First-principles data

| compound | space group | case | method | remark | result | expt. |
|---|---|---|---|---|---|---|
| ordered Ta0.5Nb0.5N | Amm2 | -0.5% uniaxial deformation along [100] | MACE-MPA-0 (machine-learned potential) | - | average volume per atom 11 Å^3/atom | - |
| Cs2Pt3S2Se2 | Fmm2 | -2% equibiaxial strain in (001) | PBE | - | E_strain 5.898 meV/atom; average in-plane normal stress (+ tensile, − compressive) -1.536 GPa | - |
| ordered Ge0.25Si0.75 | C2 | -4.5% equibiaxial strain in (001) | PBE | - | calculated bandgap 0.0 eV | - |
| bcc V | - | at 1.5 GPa | RPBE | - | electronic density of states near the Fermi level (within about 0.2 eV) 1.822 states/eV per atom; mean Fermi velocity ⟨v_F⟩ 3.811 10⁵ m/s | - |
| Hf2ZrWN4 | P2/m | - | PET-OMat-S (machine-learned potential) | - | formation energy -1.3 eV per atom | - |
| TlBr | Pm-3m | using the TlCl cell parameters | r²SCAN | - | harmonic mean of the directional hole effective masses 0.307 m_e | unstrained TlBr (cubic, Pm-3m): hole mass = 0.7 m_e (polaron) |
| TiTe2 | - | two-dimensional structure | PBE | - | nearest-neighbor distance averaged over all atoms 2.778 Å; z_max − z_min of the atomic positions 3.494 Å; lattice parameter a 3.741 Å; ⟨d_NN⟩ (Ti site, 6-fold coordination) 2.778 Å | - |
| HfW2TiO8 | Cmm2 | - | PBE | - | calculated bandgap 0.0 eV | - |
| K2NiZnF6 | P4/mmm | - | PBE+U | - | average volume per atom 14 Å^3/atom | - |
| Ti2CoCu | Pm | - | PBE | doubtful: it includes the strain energy of another functional's geometry | formation energy -0.2 eV per atom | - |
| MgSiN2 | R3m | +1.5% equibiaxial strain in (0001) | rSCAN | - | calculated bandgap 2.0 eV | unstrained MgSiN2 (wurtzite-type superstructure, orthorhombic, Pna21): band gap = 5.6 eV (powder, X-ray absorption and emission spectroscopy) |
| AgInSn2 | P-3m1 | - | PET-OMat-S (machine-learned potential) | without LO-TO splitting | ω_max(Γ) 155 cm⁻¹ | - |
| Li2TiMoO6 | R-3 | on the lattice of Li2HfMoO6 | PBE | - | calculated minimum direct band gap 1.740 eV | - |
| W2SSe2Te | P3m1 | - | rev-vdW-DF2 | - | calculated minimum direct band gap 0.844 eV | - |
| TiWAl6 | P4/mmm | -0.8% equibiaxial strain in (001) | PET-OMAD-S (machine-learned potential) | - | E_strain 2.023 meV/atom; average in-plane normal stress (+ tensile, − compressive) -2.700 GPa | - |
| Li2SbVO6 | R-3 | - | vdW-DF-C09 | - | calculated bandgap 1.6 eV | - |